[r2SCAN with spin–orbit coupling] Cs2TeSe4 [C2/m, #12]: valence-band spin splitting = 0.00 meV, valence-band spin-splitting strength αv = 0.00 eV Å, spin-orbit-induced spin splitting in the conduction band = 0.00 meV, spin-splitting coefficient α for conduction electrons = 0.00 eV Å
[r2SCAN meta-GGA] La4Pd10In21 [C2/m]: volume per atom = 22 Å³/atom [observed: volume 21.19 Å³/atom (diffraction)]
[r2SCAN+rVV10] SrHfSb2 [R-3m]: bulk modulus B0 = 59 GPa
[r2SCAN meta-GGA] Dy3Rh3Ga8 [Immm, #71]: formation enthalpy = -0.8 eV/atom
[r2SCAN+rVV10] La8As3NSe4 [R-3m]: volume-normalised absorption cross-section of a small spherical particle in water over 400–700 nm = 8.1 μm²/μm³, volume-normalised absorption cross-section of a small spherical particle in water over 700–1350 nm = 21 μm²/μm³
[r2SCAN meta-GGA] Sc2Fe3Al [P63/mmc, #194]: normalized volume derivative of the magnetic moment, (V/M)(dM/dV) = 1.10, B = 103 GPa
[r2SCAN meta-GGA] NiPSe [P213, #198]: intraband plasma frequency = 3.59 eV, Fermi velocity vF (rms) = 3.77 ×10⁵ m/s, bulk resistivity × electron mean free path = 15.3 ×10⁻¹⁶ Ω m²
[r2SCAN shifted to the HSE06 gap] IrAsP [P21/c, #14]: calculated blueshift of the absorption onset from the bandgap = 0.90 eV, direct-transition absorption onset at α = 10 × 10⁴ cm⁻¹ = 1.98 eV, α_dir(589 nm) = 15 per μm, limiting efficiency of a 0.5-micrometre-thick solar cell based on the direct absorption spectrum = 10.7 %
[r2SCAN meta-GGA] HoAgSe2 [I41md, #109]: electron DOS effective mass = 0.23 m_0, effective density of states in the conduction band at 300 K = 2.8e+18 per cm³, energy separation to the next conduction band = 0.24 eV, hole effective mass mp* = 0.49 m_0, density of states effective mass of holes = 1.6 m_0, effective density of states at the valence band edge at 300 K = 5.2e+19 per cm³
[r2SCAN shifted to the HSE06 gap] CuAlGeSe4 [I-4]: refractive index at 589 nm (E ⊥ c) = 3.38, refractive index at 589 nm for light polarized along c = 3.17
[r2SCAN+U shifted to the HSE06 gap] NiSnF4 [C2/c, #15]: refractive index n along [010] at λ = 589 nm = 1.69, refractive index at 589 nm in a direction 15° from the a axis = 1.71, n at 589 nm along the indicatrix axis 35° from the crystallographic c axis = 1.72
[r2SCAN meta-GGA] Sc6GaSi2 [Immm]: max. atomic-sphere spin moment ms = 0.16 Bohr magnetons
[r2SCAN+rVV10] C12H28N6NiS2 [P-1, #2]: per-atom electron population of the occupied N(2p) states = 3.7, mean energy of the filled nitrogen 2p states measured from the valence band edge = -5.01 eV, per-atom electron population of the occupied H(1s) states = 0.7, mean energy of the filled hydrogen 1s states measured from the valence band edge = -5.94 eV, per-atom electron population of the occupied Ni(3d) states = 8.3, mean energy of the filled nickel 3d states measured from the valence band edge = -1.79 eV
[r2SCAN meta-GGA] ZrH2Te [R3m, #160]: ratio of bulk modulus to shear modulus = 1.51, vl = 5.11 km/s, transverse elastic wave velocity vt = 3.03 km/s, vm = 3.35 km/s, Debye temperature θD = 412 K, minimum lattice thermal conductivity κ_min = 1.1 W/m-K
[r2SCAN meta-GGA] Ca5Mg4In4 [I4/m, #87]: N_3d(EF) of Ca in states/(eV·Ca atom) = 0.46, N_5s(EF) of In in states/(eV·In atom) = 0.016, N_5p(EF) of In in states/(eV·In atom) = 1.01
[r2SCAN meta-GGA] Rb3K2OsO6 [C2/m, #12]: per-atom electron population of the occupied Rb(4p) states = 5.9, mean energy of the filled rubidium 4p states measured from the valence band edge = -11.85 eV, per-atom electron population of the occupied K(3p) states = 5.9, mean energy of the filled potassium 3p states measured from the valence band edge = -13.75 eV, per-atom electron population of the occupied Os(5d) states = 4.8, mean energy of the filled osmium 5d states measured from the valence band edge = -6.12 eV
[r2SCAN meta-GGA] Ta2Nb10RuAu3 [Pmmm, #47]: per-atom electron population of the occupied Au(5d) states = 9.4, barycentre of the filled part of the Au 5d band referenced to the Fermi energy = -5.80 eV
[r2SCAN+rVV10] TiSnSe3 [Pnma]: Bader partial charge averaged over Ti sites = 1.73 e, Bader partial charge averaged over Sn sites = 0.94 e, Bader partial charge averaged over Se sites = -0.89 e
[r2SCAN meta-GGA] Au7Zn3Ga [C2/m]: per-atom electron population of the occupied Ga(4p) states = 2.5, barycentre of the filled part of the Ga 4p band referenced to the Fermi energy = -3.84 eV
[r2SCAN meta-GGA] MgSnF6 [P312]: bulk modulus B0 = 53 GPa
[r2SCAN meta-GGA] Na3Y(PO4)2 [C2/m, #12]: Bader partial charge averaged over Na sites = 0.89 e, Bader partial charge averaged over Y sites = 2.34 e, Bader partial charge averaged over P sites = 3.87 e, Bader partial charge averaged over O sites = -1.59 e
[r2SCAN+rVV10] alpha-HIO3: avg. Bader vol. (H) = 1.5 Å³, avg. Bader vol. (I) = 15.1 Å³, avg. Bader vol. (O) = 14.4 Å³
[r2SCAN meta-GGA] VWMo3 [Cmcm, #63]: interband part of Im ε(ω) at a photon energy of 0.5 eV = 70, interband part of Im ε(ω) at a photon energy of 0.75 eV = 30, interband part of Im ε(ω) at a photon energy of 1 eV = 33, interband part of Im ε(ω) at a photon energy of 1.25 eV = 36, interband part of Im ε(ω) at a photon energy of 1.5 eV = 35, interband part of Im ε(ω) at a photon energy of 2 eV = 27
[r2SCAN meta-GGA] NpSi2 [I41/amd, #141]: net spin moment = 0.0 Bohr magnetons per atom
[r2SCAN+rVV10] C12H12N2O2 [P21/c, #14]: calculated minimum direct band gap = 3.65 eV
[r2SCAN meta-GGA] Y3Pd3Al [Cmcm, #63]: Bader partial charge averaged over Y sites = 1.64 e, Bader partial charge averaged over Pd sites = -1.91 e, Bader partial charge averaged over Al sites = 0.81 e
[r2SCAN meta-GGA] MnPd12Sb3 [P4/mmm]: per-atom electron population of the occupied Sb(5p) states = 3.0, barycentre of the filled part of the Sb 5p band referenced to the Fermi energy = -5.09 eV
[r2SCAN meta-GGA] Ba2BiZnO6 [Fm-3m, #225]: net magnetization = 0.079 T, DOS spin polarization at EF = -78 %
[r2SCAN meta-GGA] ScCoGa2 [Pnma, #62]: intraband plasma frequency = 3.33 eV, Fermi velocity vF (rms) = 3.34 ×10⁵ m/s, bulk resistivity × electron mean free path = 15.6 ×10⁻¹⁶ Ω m², minimum plasma frequency = 1.78 eV, largest principal value of ωp = 4.25 eV, product of resistivity and electron mean free path along the most favourable axis = 9.08 ×10⁻¹⁶ Ω m²
[r2SCAN meta-GGA] NiPu2O8 [C2/m, #12]: net spin moment = 0.4 Bohr magnetons per atom
[HSE06 hybrid DFT] NaIn2CrCl6 [P21/c, #14]: size of the largest magnetic moment inside any chromium atomic sphere = 2.74 Bohr magnetons
[GW (G0W0 from r2SCAN)] MgHgCd2Se4 [I-42m, #121]: calculated bandgap energy = 1.9 eV